Calculated properties

SrS3 (space group P-42_1m, no. 113) | r²SCAN+D3(BJ) | volume per atom: 22.0 Å3/atom
MoAu (space group P21/m) | BEEF-vdW | volume per atom: 17.6 Å3/atom
Ca2CuO3 (space group Immm, no. 71), -1% uniaxial strain along [100] | HSE06 | volume per atom: 12.4 Å3/atom [experiment: unstrained Ca2CuO3 (Immm): volume = 12.56 Å³/atom (diffraction)]
MoMn2Al (space group Fm-3m, no. 225) | rVV10 | volume per atom: 12.9 Å3/atom
Al3PSb2 (space group P3m1, no. 156) | LAK | volume per atom: 27.2 Å3/atom
RbAg2RhF6 (space group R-3, no. 148), +1.6% biaxial strain in the (11-20) plane | PBEsol | volume per atom: 16.6 Å3/atom
Cu2ZnSnS4 (space group P-42m, no. 111), -3.6% biaxial strain in the (001) plane | HSE06 | volume per atom: 19.6 Å3/atom [experiment: unstrained Cu2ZnSnS4 (I-4): volume = 20.02 Å³/atom (293 K, diffraction)]
Y2PtCu (space group Fm-3m) | PBEsol | volume per atom: 20.3 Å3/atom
KSc2NbO6 (space group R3, no. 146) | PBEsol | volume per atom: 12.6 Å3/atom
PdPtAuCu2 (space group Cm), at 10 GPa | LDA | volume per atom: 13.0 Å3/atom
Ru3Zn (space group P-6m2), +1% biaxial strain in the (10-10) plane | r2SCAN | volume per atom: 13.8 Å3/atom
KCuS (space group P-6m2) | r2SCAN | volume per atom: 21.5 Å3/atom
MnFeInGa (space group Pmmm, no. 47) | r2SCAN | volume per atom: 15.5 Å3/atom
Te4Bi3AsSe2 (space group Cm, no. 8) | PET-OMat-S+D3(BJ) (machine-learned potential) | volume per atom: 30.3 Å3/atom
ZnCdSn2P3Sb (space group P1, no. 1) | HSE06 | volume per atom: 26.1 Å3/atom
Ti3RhPt2 (space group P4/mmm) | TM | volume per atom: 15.0 Å3/atom
B2NP (space group P-4m2, no. 115), at 6 GPa | r²SCAN-L | volume per atom: 8.4 Å3/atom
Ca4BiTe2Br (space group I4/mmm, no. 139) | PBEsol | volume per atom: 31.0 Å3/atom
B2 NiAl (space group Pm-3m, no. 221) | r2SCAN | volume per atom: 11.7 Å3/atom [experiment: volume = 11.96 Å³/atom (diffraction)]
rock-salt HfN (space group Fm-3m) | LDA | volume per atom: 11.0 Å3/atom [experiment: volume = 11.53 Å³/atom (diffraction)]
BiSb3P4S4 (space group P1) | rVV10 | volume per atom: 27.2 Å3/atom
CuIn2AsTe2 (space group I-4m2, no. 119) | PBEsol | volume per atom: 29.1 Å3/atom
WZr3C4 (space group Amm2, no. 38) | r2SCAN | volume per atom: 15.4 Å3/atom
NbRu2Ti (space group Fm-3m, no. 225) | vdW-DF-cx | volume per atom: 15.0 Å3/atom
Ag5Mg (space group R32) | r2SCAN | volume per atom: 17.4 Å3/atom
Ta6C5 (space group C2/m, no. 12), -1% biaxial strain in the (001) plane | r2SCAN | volume per atom: 11.8 Å3/atom
LaSeF (space group P63mc) | SCAN | volume per atom: 24.5 Å3/atom
OsO4 (space group I-42m, no. 121) | LDA | volume per atom: 14.2 Å3/atom [experiment: OsO4 (C2): volume = 16.43 Å³/atom (diffraction)]
Ba2AlNbO6 (space group Fm-3m, no. 225) | SOGGA | volume per atom: 12.4 Å3/atom
NaSrTeI (space group R3m, no. 160) | WC | volume per atom: 35.9 Å3/atom
YLaAgCu (space group F-43m, no. 216) | PET-OMat-S (machine-learned potential) | volume per atom: 24.6 Å3/atom
Li3PSe4 (space group I-42m, no. 121) | optPBE-vdW | volume per atom: 23.5 Å3/atom